Simulation summary

Experimentally, unstrained CsPbBr3 (Pnma) has a hole mass of 0.26 m_e (angle-resolved photoelectron spectroscopy). revPBE predicts that cubic cesium lead bromide (Pm3̄m) (uniaxially strained by +2.4% along [110]) has a m_h* (harmonic average over directions) of 0.190 m₀. DFT (PBEsol) predicts that TaRuCo₂ (P4/mmm) (strained +3.6% in shear between [110] and [001]) has an electronic DOS in a window of about ±0.2 eV centered on the Fermi energy of 1.077 states/eV per atom and an average Fermi velocity of 3.113 10⁵ m/s. PET-OMat-S (machine-learned potential) gives spinel MgLu₂Se₄ an atomic volume of 27.3 Å3/atom. When unstrained WO2 (δ, P21/c) is measured, the density is 10.82 g/cm³ (theoretical (X-ray) density). DFT (LDA) gives rutile tungsten dioxide (P4₂/mnm) (biaxially strained by +3% in the (001) plane) a unit-cell edge length a of 5.086 Å, a c of 2.625 Å, a density ρ of 10.55 g/cc, a nearest-neighbor distance averaged over all atoms of 2.009 Å, a shortest W nearest-neighbour distance of 2.009 Å and a longest W bond length in the first coordination shell of 2.060 Å. DFT (PBE) gives ZnAl2O4 spinel (Fd-3m) (-2.4% biaxial strain in the (001) plane, other dimensions held) (remark: doubtful: the differences between the cells may be largely numerical noise or rounding) a m_e* of 0.36 m₀. PET-OMat-S (machine-learned potential) gives Hf₃Si₃N₈ (P6̄) (remark: without LO-TO splitting) a maximum zone-center phonon frequency (no LO-TO splitting) of 937 cm⁻¹. DFT (PBEsol) gives chalcopyrite beryllium silicon nitride (I4̄2d) (uniaxially strained by -0.8% along [001]) a lowest zone-centre optic mode frequency (negative when imaginary) of 435.4 cm⁻¹, an orientationally averaged electronic relative permittivity ε_r,∞ of 4.610, a n_∞ (orientational average) of 2.147 and a birefringence (n_e − n_o) of 0.006. DFT (PBE) predicts that a 2D sheet of MoS₂ (molybdenum disulfide) has an in-plane ⟨Y_2D⟩ of 123.4 N/m. DFT (r2SCAN) predicts that TiS₂ (titanium disulfide) (Fm3̄m) (remark: doubtful) has an electronic DOS in a window of about ±0.2 eV centered on the Fermi energy of 0.801 states/eV per atom. SevenNet-l3i5 (machine-learned potential) gives CoPt₃Ni₂ (C2/m) an atomic volume of 13.6 Å3/atom. DFT (PBE) gives beta-tin germanium a lowest zone-centre optic mode frequency (negative when imaginary) of 67.84 cm⁻¹. DFT (PBEsol) predicts that Cd₃GaN (Pm3̄m) (remark: without LO-TO splitting) has a maximum zone-center phonon frequency (no LO-TO splitting) of 375 cm⁻¹.